Calculated properties

Formula & Symmetry & System & experiment & Theory & Remark & Atomic volume [Å^3/atom] \\
\hline
MnCo2Ni9 & P4/mmm & at 4 GPa & - & r2SCAN & - & 10.6 \\
CO2 & Pbcn & - & CO2 (Pa-3): volume = 14.82 Å³/atom (150 K, diffraction) & rVV10 & doubtful: two programs disagree under rVV10 & 14.2 \\
CoPdAs & P4/nmm, #129 & - & - & PET-OMat-S (machine-learned potential) & - & 14.1 \\
Ge3SeTe2 & Pmmn, #59 & - & - & PBEsol & - & 24.6 \\
BaPdAs & P-6m2, #187 & - & - & sX-LDA & - & 24.7 \\
Na2TlPSe4 & I-42m, #121 & - & - & optPBE-vdW & - & 29.2 \\
Fe3PdNi12 & P4/mmm, #123 & - & - & PBEsol & - & 10.8 \\
Hg4S3Se & P-4m2, #115 & - & - & r2SCAN & - & 27.1 \\
Ba2CoPtN & P4/mmm & at 6 GPa & - & MACE-MPA-0 (machine-learned potential) & - & 21.2 \\
WSe2 & P-3m1, #164 & under 8 GPa & WSe2 (P63/mmc) at ambient pressure: volume = 20.15 Å³/atom (diffraction) & LDA & - & 17.5 \\
Li2Au2SeS & C2/m, #12 & (010) in-plane biaxial strain of -0.5% & - & PET-MAD-S 1.6 (machine-learned potential) & - & 23.5 \\
SrSbAsO6 & P-31m, #162 & - & - & PBEsol & - & 13.6 \\
TiMn2Pt & P4/mmm, #123 & FM configuration & - & LDA & - & 12.7 \\
C6H8N2O2 & P21/c & at 2 GPa & C6H8N2O2 (P21/c) at ambient pressure: volume = 8.64 Å³/atom (173 K, diffraction) & rVV10 & - & 7.7 \\
Sc6P2SbAs3 & Cm, #8 & - & - & PBEsol & - & 20.0 \\
Co3Ni & P-6m2, #187 & (0001) in-plane biaxial strain of +1% & - & rSCAN & - & 10.7 \\
Ca2NiLi3Ga4 & P-4m2, #115 & - & - & MACE-MPA-0 (machine-learned potential) & - & 19.3 \\
MgCdS2 & P-4m2, #115 & - & - & PBEsol & - & 23.5 \\
Sc2Bi2Sb2Te9 & Cm, #8 & - & - & PET-MAD-S 1.6+D3(BJ) (machine-learned potential) & - & 32.7 \\
Pb2SeTe & R-3m, #166 & - & - & LDA & - & 30.3 \\
Sc2Ni9Ga & P4/mmm, #123 & (001) in-plane biaxial strain of -2.4% & - & MACE-MPA-0 (machine-learned potential) & - & 12.1 \\
In2TiBr2I4 & C2/m, #12 & - & - & r2SCAN & - & 36.3 \\
Hf3Mo2C2N3 & R3m & - & - & PBEsol & - & 11.1 \\
PbSiGe6 & I-4, #82 & (110) in-plane biaxial strain of -0.75% & - & PBEsol & - & 24.1 \\
LiH3O2 & C2/m, #12 & (001) in-plane biaxial strain of -1.5% & unstrained LiH3O2 (C2/m): volume = 7.59 Å³/atom (diffraction) & HSE06+D3 & - & 7.2 \\
C3H6N8 & P-1 & at 3 GPa & C3H6N8 (P-1) at ambient pressure: volume = 8.57 Å³/atom (150 K, diffraction) & HSE06+D3(BJ) & - & 7.6 \\
Ti4AlC2O & P-6m2 & - & - & HSE06 & - & 11.7 \\
TiCr2NbO8 & C222, #21 & under 6 GPa & - & PBEsol & - & 11.0 \\
BaCr2O5 & Pmmn & - & - & r2SCAN & - & 14.1 \\
ScNiCr2O6 & R3, #146 & ε_[11-20] = -1.2%, uniaxial & - & r2SCAN & - & 10.0 \\
Fe8Pt6CoPd & P-1 & - & - & EAM (force field) & - & 12.6 \\
Ti2W2Co2NiPt & Cmmm & +1% biaxial strain in the (001) plane & - & SevenNet-0 (machine-learned potential) & - & 13.8 \\